First-principles data

## fluorite-type PtIn$_{2}$
PBE results
calculated band gap: 0.0 eV

## 3C-SiC:OV⁰ at ε = (+2, +2, −2)%
ΔSCF r²SCAN results
zero-phonon transition energy: 0.9566 eV

## CaGaAlO4 in P21/m
r2SCAN results
density ρ: 4.23 g/cc
E$_{compound}$ − E$_{competing}$ phases: 27 meV/atom
E$_{coh}$ per atom: 5.70 eV atom⁻¹

## As2 O5 in C2/c
DD-r²SCANH with spin-orbit coupling results
calculated band gap: 5.3 eV

## B2 TiBe
PET-OMat, on slabs that it relaxed and DFT didn't results
⟨γ⟩_Wulff (MLIP-only slab relaxation): 2.40 J m⁻²
A$_{hkl}$/A$_{total}$ of the dominant {hkl} form in the Wulff construction (MLIP-only slab relaxation): 28 %
Wulff shape flatness (slabs relaxed with an MLIP only): 1
elongation of the equilibrium crystal habit, based on surface slabs optimised with a machine-learned potential alone: 1
ECS sphericity from surface slabs optimised with an ML potential alone: 0.98

## Ga1 P3 Sr3 in Cmce
r2SCAN results
cell volume per atom: 27 Å3/atom
experiment: volume = 26.57 Å³/atom (200 K, diffraction)

## AlB2-type ThAl$_{2}$
PBE results
net spin moment: 0.0 μB per atom

## HfO2: polar orthorhombic HfO2 with 1 O, 1 Zr and 1 H added, and 1 Hf removed, in charge state −2, structure b3cae8
PBEsol results
total energy change from the initial state: 0.01 eV